Simulation summary

| Crystal | Symmetry | Theory | Remark | Formation enthalpy [eV/atom] | measured |
|---|---|---|---|---|---|
| Li3NbTe2S2 | Cmm2, #35 | PBEsol | - | -0.87 | - |
| TaNbN2 | Pmm2 | MACE-MPA-0 (machine-learned potential) | - | -1.09 | - |
| YSc7N8 | R-3m, #166 | PBE | - | -1.87 | - |
| Mg2CdZnO4 | Pm, #6 | LDA | - | -2.03 | - |
| SnGeSSe | Pmc2_1, #26 | PBEsol | - | -0.38 | - |
| IrRh5 | C2/m, #12 | PBE | - | -0.01 | - |
| Zr3TiO8 | I-42m, #121 | r2SCAN | - | -3.63 | - |
| Pb3SiC2 | P3m1, #156 | PET-OMat-S (machine-learned potential) | doubtful: it includes the strain energy of another functional's geometry | 0.81 | - |
| sillimanite (Al2SiO5) | Pnma, #62 | SevenNet-0+D3(BJ) (machine-learned potential) | - | -3.03 | formation enthalpy -2590 kJ/mol, or -3.35 eV/atom (298.15 K, solution calorimetry and heat capacities) |
| LiP5 | Pna21 | PBE | - | -0.22 | - |
| RuIr | Pmmn, #59 | rev-vdW-DF2 | doubtful: it includes the strain energy of another functional's geometry | -0.03 | - |
| InGa3O6 | Cm | PBE+D3(BJ) | doubtful: it includes the strain energy of another functional's geometry | -1.79 | - |